chalcopyrite-type CuPN2, uniaxial [001] strain of -3.6% by r2SCAN → lattice parameter a 4.526 Å, cell length c 7.415 Å, D_calc 5.359 g/cc, average nearest-neighbour interatomic distance 1.758 Å, shortest Cu–neighbor distance in the first coordination shell 2.107 Å, distance from copper to the furthest atom in its first coordination sphere 2.107 Å [lab value: unstrained CuPN2 (I-42d): a = 4.503, c = 7.616 Å (powder X-ray diffraction)]